Simulation summary

DFT-PBEsol run on Cu2SrSiTe4 (#23) (remark: doubtful: it relaxed to a cell whose proportions differ from the given one's by over 8%) finished: lowest optical phonon at the zone centre (negative if imaginary) = -57.12 cm⁻¹
HISS run on Pd6Ti2ZrMg3 (#71) finished: density of states within about 0.4 eV of the Fermi level = 0.540 states/eV per atom
PET-OMAD-S (machine-learned potential) run on In4PAs2Sb (#115) finished: bulk modulus = 52 GPa
DFT (r2SCAN) run on Ga2ZnPt2 (#164) (remark: without LO-TO splitting) finished: highest zone-center phonon frequency = 221 cm-1
DFT (r2SCAN) run on Pb2AgBr5 (#15) finished: lattice constant a = 16.69 Å, lattice constant b = 7.164 Å, lattice constant c = 8.013 Å, density = 6.424 g/cm³, mean distance to the nearest neighbour = 2.901 Å, β of the conventional cell = 95.82 °; vs measured: a = 16.697, b = 7.053, c = 7.982 Å (crystal structure determination, on the paper's own axes)
r2SCAN+D3(BJ)-ATM run on ordered W0.75Mo0.25 (#65) finished: calculated band gap = 0.00 eV
DFT-PBEsol run on LaSbO4 (#88) finished: lowest optical phonon at the zone centre (negative if imaginary) = 75.91 cm⁻¹, mean electronic relative permittivity = 4.509, long-wavelength refractive index (mean over directions) = 2.123, birefringence (extraordinary less ordinary index) = -0.018
DFT-PBEsol run on PdPt3 (#139), +3% biaxial strain parallel to (001), zero out-of-plane strain finished: lowest optical phonon at the zone centre (negative if imaginary) = 99.12 cm⁻¹